orthorhombic Lu2AuCu in Pmc21 was studied in DFT (r2SCAN), where its crystallographic density Dx equals 11.96 g cm⁻³, its avg. NN distance rNN equals 2.819 Å, its cell parameter a equals 4.498 Å, its b equals 5.387 Å, its lattice parameter c equals 6.992 Å and its ⟨d⟩ from the Lu site to its 7 NNs equals 2.937 Å.
Within DFT (r2SCAN), hexagonal Zr4GaSiC2 in P-6m2 is found to have a crystallographic density Dx of 6.080 g cm⁻³, an avg. NN distance rNN of 2.456 Å, a cell parameter a of 3.333 Å, a lattice parameter c of 13.82 Å and a ⟨d⟩ from the Si site to its 12 NNs of 3.092 Å.
tetragonal CeRu2As2 in I4/mmm was studied in DFT (PBEsol), where its crystallographic density Dx equals 9.332 g cm⁻³, its avg. NN distance rNN equals 2.577 Å, its cell parameter a equals 4.142 Å, its lattice parameter c equals 10.21 Å and its ⟨d⟩ from the As site to its 5 NNs equals 2.456 Å. Experimentally, CeRu2As2 (I4/mmm) has a = 4.17, c = 10.387 Å (300 K, powder XRD).
Within hybrid DFT (HSE06), orthorhombic BaPbSnO4 in Cmc21 is found to have a crystallographic density Dx of 7.714 g cm⁻³, an avg. NN distance rNN of 2.161 Å, a cell parameter a of 5.815 Å, a b of 13.27 Å, a lattice parameter c of 5.883 Å and a ⟨d⟩ from the Pb site to its 8 NNs of 2.783 Å.
cubic Zn2SiSe4 in Fd-3m was studied in DFT (PBEsol), where its crystallographic density Dx equals 5.421 g cm⁻³, its avg. NN distance rNN equals 2.412 Å, its cell parameter a equals 10.52 Å and its ⟨d⟩ from the Zn site to its 6 NNs equals 2.594 Å.
Ga3Cu3SeS5 in P31m was studied in hybrid DFT (HSE06), where its crystallographic density Dx equals 5.015 g cm⁻³, its avg. NN distance rNN equals 2.317 Å, its cell parameter a equals 6.222 Å, its lattice parameter c equals 6.310 Å and its ⟨d⟩ from the Ga site to its 6 NNs equals 2.502 Å.
rhombohedral AuCuCl6 in R-3 was studied in DFT (r2SCAN), where its crystallographic density Dx equals 4.406 g cm⁻³, its avg. NN distance rNN equals 2.391 Å, its cell parameter a equals 6.146 Å, its lattice parameter c equals 16.36 Å and its ⟨d⟩ from the Cl site to its 2 NNs equals 2.398 Å.
Within DFT (PBEsol), tetragonal Mn3CoNi4 in I4/mmm is found to have a crystallographic density Dx of 9.029 g cm⁻³, an avg. NN distance rNN of 2.429 Å, a cell parameter a of 3.435 Å, a lattice parameter c of 14.30 Å and a ⟨d⟩ from the Co site to its 12 NNs of 2.478 Å.